Ru<sub>2</sub>NiAl<sub>2</sub> (space group I4mm, no. 107) / WC / density of states N(E) averaged over approximately E<sub>F</sub> ± 0.2 eV 1.104 states/eV per atom
NiCu4 (space group P42/m), at 8 GPa / MACE-MPA-0 (machine-learned potential) / V/N 11.2 Å³/atom
α-MoB2 (space group P6/mmm), +1.5% biaxial strain in the (11-20) plane / DFT (r2SCAN) / V/N 8.9 Å³/atom; vs expt.: unstrained MoB2 (P6/mmm): volume 8.14 Å³/atom (diffraction)
CdYCu<sub>4</sub> (space group F-43m, no. 216) / MS-PBEl / density of states N(E) averaged over approximately E<sub>F</sub> ± 0.2 eV 0.438 states/eV per atom
Zn<sub>3</sub>CuS<sub>4</sub> (space group P-43m, no. 215) / DFT (r2SCAN) / V/N 19.0 Å³/atom
SiO<sub>2</sub> (silicon dioxide) (space group P2<sub>1</sub>, no. 4), strained +4.5% in shear between [100] and [010] / DFT (PBEsol) / electron effective mass 0.55 m_e; vs expt.: SiO2 (amorphous): electron mass 0.5 m_e (film, tunnelling effective mass, thermally grown thin oxide, Fowler-Nordheim tunnelling)
In<sub>2</sub>B<sub>2</sub>As<sub>3</sub>Sb (space group Fmm2, no. 42), at 1 GPa / OFR2 / density of states N(E) averaged over approximately E<sub>F</sub> ± 0.2 eV 0.055 states/eV per atom
VSn<sub>3</sub>Se<sub>8</sub> (space group P-3m1, no. 164) / PBEsol+DMFT / largest long-lived d-shell local moment in the paramagnetic state 1.454 μ_B / largest instantaneous d-electron local moment 2.158 μ_B / quasiparticle mass enhancement factor m*/m<sub>b</sub> 2.438
SrAg<sub>2</sub>Te<sub>2</sub> (space group P-3m1, no. 164) / r2SCAN-L / electron effective mass 0.14 m_e
MgGa<sub>2</sub>Te<sub>4</sub> (space group I422, no. 97), at 4 GPa / MS2 / calculated energy gap 0.00 eV
Mn3Fe3Co2Ni2 (space group P4mm), -1.5% biaxial strain in the (001) plane / DFT (PBEsol) (remark: doubtful) / lattice parameter along the a axis 2.399 Å / c-axis lattice parameter 17.76 Å / ρ 9.223 g/cm^3 / average distance from each atom to its closest neighbor 2.399 Å / shortest Ni–neighbor distance in the first coordination shell 2.399 Å / maximum distance from Ni to its first-shell neighbors 2.499 Å
ZrMnO<sub>4</sub> (space group P2<sub>1</sub>/c, no. 14), fixed TiMnO<sub>4</sub> cell / optB88-vdW / calculated smallest valence-to-conduction band gap at the same k-point 1.055 eV
C<sub>3</sub>H<sub>5</sub>NO<sub>2</sub> (space group P-1, no. 2) / rVV10 / V/N 8.4 Å³/atom
LiMgLa<sub>2</sub>Ru<sub>2</sub>Si<sub>4</sub> (space group C222, no. 21), (001) biaxial strain, ε<sub>∥</sub> = +3%, ε<sub>⊥</sub> = 0 / vdW-DF2 / density of states N(E) averaged over approximately E<sub>F</sub> ± 0.2 eV 0.881 states/eV per atom / E(ε) − E(0) 18.21 meV per atom / mean in-plane stress (negative in compression) 4.481 GPa
Pb2Mg3SnS6 (space group P3m1) / DFT (PBEsol) / elastic tensor component C<sub>44</sub> 49.47 GPa / polycrystalline Poisson's ratio ν (Hill average) 0.271 / longitudinal sound velocity v<sub>l</sub> (polycrystalline) 4.729 km s⁻¹ / polycrystalline transverse sound velocity 2.649 km s⁻¹ / Debye temperature Θ<sub>D</sub> from the average sound velocity 317.3 K
VWMoMn (space group P4<sub>2</sub>/mmc, no. 131) / DFT (LDA) / density of states N(E) averaged over approximately E<sub>F</sub> ± 0.2 eV 0.494 states/eV per atom
VPt (space group P4/nmm, no. 129) / r2SCAN-L / density of states N(E) averaged over approximately E<sub>F</sub> ± 0.2 eV 0.834 states/eV per atom / mean magnitude of the group velocity on the Fermi surface 3.415 10⁵ m/s
HfZr2TaSe8 (space group P2/m) / rev-vdW-DF2 / formation energy per atom -1.20 eV atom⁻¹
AlW<sub>4</sub>Mo<sub>5</sub> (space group P4/mmm, no. 123) / LAK (remark: doubtful) / density of states N(E) averaged over approximately E<sub>F</sub> ± 0.2 eV 0.675 states/eV per atom
BeCaO<sub>2</sub> (space group I-42d, no. 122), (001) plane strained biaxially by +1.5% / DFT (LDA) / strong-absorption onset (α = 10 μm⁻¹) 5.627 eV / R at 589 nm 10.95 % / refractive index at 589 nm 1.989 / optical constant k at λ = 589 nm 0.000 / refractive index at 193 nm 2.551 / optical constant k at λ = 193 nm 0.673
ZnMoN<sub>2</sub> (space group P-6m2, no. 187) / DFT (r2SCAN) / density of states N(E) averaged over approximately E<sub>F</sub> ± 0.4 eV 0.359 states/eV per atom / ΔE relative to the P63/mmc configuration 341.6 meV per atom
Pb<sub>5</sub>SnS<sub>6</sub> (space group C2/m, no. 12) / DFT (r2SCAN) / formation energy per atom -0.63 eV atom⁻¹
Cr2Co3Sn2 (space group R3m), +1% biaxial strain in the (0001) plane / DFT (PBEsol) / V/N 14.1 Å³/atom
MgCo<sub>4</sub>In<sub>3</sub> (space group P4/mmm, no. 123) / DFT (r2SCAN) / V/N 14.3 Å³/atom